Calculated properties

## (001) C4 Nb1 Ta4 surface (I4/m, No. 87), slab thickness = 8.9 Å
DFT-HSE06 results
remark: doubtful: it includes the strain energy of another functional's geometry
surface energy σ: 2.02 J m-2

## Ag1 Pd1 Sn1 Zr1 (F-43m, No. 216)
mBEEF results
V/N: 18.4 Å³/atom

## As3 Ga6 P1 Sb2 (P1, No. 1)
DFT-HSE06 results
avg. distance from Sb to its 4 NNs: 2.625 Å

## (11-20) C1 Cr2 Ga1 surface (R3m, No. 160), slab thickness = 7.1 Å
DFT-PBEsol results
surface energy σ: 2.69 J m-2

## MgScPdNi (F-43m), neutral Pd vacancy, 32-atom cell, from the pure elements
DFT (LDA) results
remark: doubtful: it includes the strain energy of another functional's geometry
defect formation energy: 2.00 eV

## Ga1 S1 (Cm, No. 8)
PET-MAD-S 1.6+D3(BJ) (machine-learned potential) results
modulus of rigidity (Hill average): 21.21 GPa
E_Hill: 53.45 GPa
polycrystalline Poisson's ratio ν (Hill average): 0.260

## Ra2Bi3SbO12 (C2)
PET-MAD-S 1.6 (machine-learned potential) results
vt (polycrystal): 2.318 km s⁻¹
Debye temperature derived from elastic moduli: 296.3 K

## H6 Pd1 Rb2 (Fm-3m, No. 225), neutral H self-interstitial (H_i), 36-atom host supercell, chemical potentials taken from the elemental phases
DFT-HSE06 results
remark: doubtful: it includes the strain energy of another functional's geometry
defect formation energy: 0.91 eV

## SmCo2B2 (I4/mmm)
DFT-r2SCAN results
ΔEf: -0.40 eV/atom

## beta-Mn-type Mo3Al2C, Mo-site Ag (Ag_Mo), on 1 of 12 sublattice sites
DFT-r2SCAN results
density of states within about 0.4 eV of the Fermi energy: 0.561 states/eV per atom

## CoPd2 (Immm)
DFT-PBEsol results
theoretical E_gap: 0.00 eV

## La2CrO6 (C2/c), (001) surface, 16.0 Å film
DFT-PBEsol results
surface energy σ: 0.64 J m-2

## Ga1 In5 N4 Sb2 (Cm, No. 8), N-site As (As_N) (site 3 of 4), x_As = 8.33%
DFT-r2SCAN results
lattice parameter a: 14.57 Å
unit cell dimension b: 3.870 Å
length of lattice vector c: 9.026 Å
⟨d⟩ from the doped site to its 4 NNs: 2.587 Å
volume change per atom: 3.684 %

## Ge1 O4 Pt1 (Cmmm, No. 65)
AM05 results
theoretical E_gap: 0.00 eV

## Ba2Mg2Sb3 (P-1), neutral H interstitial, 28-atom cell
DFT-r2SCAN results
total magnetic moment per cell: 1 Bohr magnetons
largest on-site spin moment: 0.181 Bohr magnetons

## NbRu3 (I4/mmm)
DFT-r2SCAN results
density of states within about 0.2 eV of the Fermi energy: 0.994 states/eV per atom
avg. Fermi velocity vF: 4.872 10⁵ m/s

## γ2-Mn5Al8 (R3m, No. 160)
PBEsol+DMFT results
largest paramagnetic-state d-shell local moment at long times: 2.336 Bohr magnetons
largest instantaneous d-electron local moment: 2.862 Bohr magnetons

## Y2ScInN4 (Pmm2), neutral Sc-on-Y antisite (site 1 of 2), 32-atom cell, from the pure elements
DFT-HSE06 results
remark: doubtful: it includes the strain energy of another functional's geometry
defect formation energy: -0.27 eV

## Mn1 Pt3 Si4 Sr2 (P-4m2, No. 115), Si-site Ga (Ga_Si) (site 3 of 3), x_Ga = 25%
optB86b-vdW results
density of states within about 0.4 eV of the Fermi energy: 0.552 states/eV per atom
spin polarization near the Fermi level: -8.91 %
total magnetic moment per cell: 2.65 Bohr magnetons
largest on-site spin moment: 2.933 Bohr magnetons

## Cu1 Sn2 Sr1, (001) thin film, ~9 Å thick, outermost Sn replaced by Al
optPBE-vdW results
electron work function: 3.79 eV

## Bi5SbS2Te7 (Cm), sheet, 1 layer
HSE06+D3(BJ) results
theoretical direct gap Eg,dir: 1.475 eV
reciprocal of the direction-averaged inverse hole effective mass: 0.521 m₀

## B-Nb2O5 (C2/c), Se substituting for Nb, 1 in 8
DFT-HSE06 results
theoretical max. energy gap near EF: 2.051 eV
theoretical HOMO-LUMO gap: 1.325 eV
total magnetic moment per cell: 1 Bohr magnetons
largest on-site spin moment: 0.159 Bohr magnetons
expt.: Nb2O5 (phase not stated): band gap 3.4 eV (n-type)

## Sr2N2Cl (C2/c), (010) surface, 8.1 Å film
DFT-r2SCAN results
ionisation energy: 1.75 eV

## C5 Hf1 Nb1 Ti3 (I4mm, No. 107), Hf-site Y (Y_Hf), on 1 of 5 sublattice sites
r2SCAN+rVV10 results
substitution energy: 2.53 eV

## (11-20) Ga1 La4 Zn3 surface (R-3m, No. 166), slab thickness = 10.4 Å
DFT-PBEsol results
surface energy σ: 0.87 J m-2

## Au1 Ba1 S3 Sc1 (Cmcm, No. 63)
HSEsol+SOC results
theoretical max. energy gap near EF: 1.945 eV
theoretical HOMO-LUMO gap: 1.945 eV

## Cd1 Cu2 Ge1 S1 Te3 (Cm, No. 8)
DFT-r2SCAN results
theoretical E_gap: 0.21 eV

## C2 Ni1 Ti4 (Cmcm, No. 63), Ni-site Mn (Mn_Ni), on 1 of 6 sublattice sites
DFT (LDA) results
remark: doubtful: it includes the strain energy of another functional's geometry
substitution energy: 0.95 eV

## Hf1 Mo1 O4 (Cmmm, No. 65)
r2SCAN+rVV10 results
theoretical E_gap: 0.00 eV

## Ni5AsTe2, P substituting for As in a sheet, 1 in 4
DFT-PBEsol results
substitution energy: -0.80 eV

## ferroelectric LiTaO3
SevenNet-l3i5+D3(BJ) (machine-learned potential) results
V/N: 10.6 Å³/atom
expt.: volume 10.56 Å³/atom (diffraction)

## In4 Mg1 Ni2 (R-3m, No. 166)
r2SCAN+rVV10 results
V/N: 20.4 Å³/atom